First-principles data

* C8H20Cu2I2N4S4 [P-1, triclinic], at 0.5 GPa: r2SCAN+D3(BJ) lattice constant a 7.293 Å, lattice constant b 7.778 Å, lattice constant c 9.154 Å, density 2.432 g/cm³, mean distance to the nearest neighbour 1.283 Å, shortest distance from I to its first shell of neighbours 2.597 Å [experiment: C8H20Cu2I2N4S4 (P-1): a = 7.429, b = 8.076, c = 9.614 Å (single crystal, 296 K, single-crystal X-ray diffraction, on the paper's own axes)]
* Nb2 Se8 Ta1 W1 [P-6m2, hexagonal]: r2SCAN+rVV10 density of states within about 0.4 eV of the Fermi level 0.542 states/eV per atom
* W1 Zn7 [Fm-3m, cubic]: r²SCAN density of states within about 0.2 eV of the Fermi level 0.239 states/eV per atom, shear modulus (Hill average) 54.75 GPa, Young's modulus (Hill average) 143.2 GPa, elastic constant C11 168.2 GPa, elastic constant C12 102.1 GPa, elastic constant C44 76.79 GPa
* Al3 As1 B1 P3 [P3m1, trigonal]: mBEEF hole mass (harmonic mean over directions) 0.365 m_e
* Al4 In1 Ru5 [P4/mmm, tetragonal]: GGA-PBEsol formation energy -0.47 eV per atom
* PbSnMgSe3 [P21/m]: r²SCAN calculated smallest direct gap 1.367 eV
* LuNi4Ga2Al [R-3m], +0.5% biaxial strain in the (10-10) plane: r²SCAN strain normal to the (10-10) plane -0.436 %
* A15 V3Pt, at 3 GPa: HSE calculated band gap 0.00 eV [experiment: V3Pt (A15, Pm-3n) at ambient pressure: band gap 0 eV (a metal, no gap)]
* Al4 Ni5 Ru1 [P3m1, trigonal], on the lattice of RuCo4Ni5: AM05 net magnetic moment 0.16 μB per atom
* C6H4ClNO [P21, monoclinic], -2% biaxial strain in the (100) plane: mTASK (remark: doubtful) hole mass (harmonic mean over directions) 3.494 m_e
* Hg4Zn3Te7 [R3m], R3m order with 43% unlike pairs: HSE calculated band gap 0.60 eV
* Br1 Cu1 S1 Sr1 [P4/nmm, tetragonal]: GGA-PBEsol (remark: doubtful: the gap is so narrow that the bands may be inverted) hole mass (harmonic mean over directions) 0.966 m_e
* K4AuCuAsP [Cm], at 3 GPa: r²SCAN (remark: doubtful) hole mass (harmonic mean over directions) 2.375 m_e
* Ga1 In3 Pt4 [I4/mmm, tetragonal]: GGA-PBEsol formation energy -0.39 eV per atom
* Ca1 Ge1 Te2 [P4/mmm, tetragonal]: r²SCAN volume 30.0 Å³ per atom
* Co4 Mo1 Ti3 [R-3m, rhombohedral]: BEEF-vdW formation energy -0.24 eV per atom
* Al2 In3 P2 Sb3 [R3m, rhombohedral], +2.4% uniaxial strain along [1-100], other dimensions held: r²SCAN calculated band gap 0.00 eV
* fcc Ar [Fm-3m]: rVV10 (remark: doubtful) hole mass (harmonic mean over directions) 2.255 m_e
* NiAs-type ScTe [P63/mmc, hexagonal]: HSE (remark: doubtful) mean Fermi velocity 5.125 10⁵ m/s
* Cr2 Hf1 N5 Ti2 [R3m, rhombohedral], R3m order with 20% unlike pairs: MACE-MPA-0 (machine-learned potential) volume 9.7 Å³ per atom
* Hf2 Se3 Sn1 Te3 [P3m1, trigonal]: LDA (remark: doubtful: the average over energy may be far from the value at the Fermi level itself, and can even change the other way) density of states within about 0.2 eV of the Fermi level 0.237 states/eV per atom
* Nb3 Ni5 Ti2 [P4/mmm, tetragonal]: PBEsol+SOC density of states within about 0.2 eV of the Fermi level 1.051 states/eV per atom
* Al3 As6 Ga2 In1 [P3m1, trigonal], +1.6% uniaxial strain along [11-20], other dimensions held: GGA-PBEsol mean electron effective mass 0.07 electron masses
* MnAu2Ga [Pmmm]: GGA-PBEsol net magnetic moment 0.00 μB per atom
* O7 Pb1 Pr2 Sc2 [I4/mmm, tetragonal], at 6 GPa: GGA-PBEsol net magnetic moment 0.33 μB per atom
* Hf2 In1 Si2 [Immm, orthorhombic]: GGA-PBEsol density of states within about 0.2 eV of the Fermi level 0.373 states/eV per atom
* Be1 Hg2 Se2 Te1 [P3m1, trigonal]: HSE mean electron effective mass 0.06 electron masses
* Cs2 O4 U1 [I4/mmm, tetragonal], +1.5% biaxial strain in the (001) plane: GGA-PBEsol lowest optical phonon at the zone centre (negative if imaginary) 63.18 cm⁻¹, mean electronic relative permittivity 4.111, long-wavelength refractive index (mean over directions) 2.028, birefringence (extraordinary less ordinary index) -0.242
* Cu1 Ge1 P2 [I-42d, tetragonal]: GGA-PBEsol reflectance at 589 nm 25.50 %, refractive index at 589 nm 2.622, extinction coefficient at 589 nm 0.979, refractive index at 193 nm 1.507, extinction coefficient at 193 nm 2.430
* C7H6FN3O4S2 [P1, triclinic], +2.4% biaxial strain in the (001) plane, other dimensions held: r2SCAN+D3(BJ) (remark: doubtful) mean electron effective mass 6.90 electron masses
* Ni1 Pd1 Sn2 [P21/m, monoclinic]: PET-OMat-S (machine-learned potential) lowest optical phonon at the zone centre (negative if imaginary) 55.06 cm⁻¹
* Ge1 I4 [C2/c, monoclinic]: HSE06+D3 mean distance from the I site to its first shell of neighbours 2.511 Å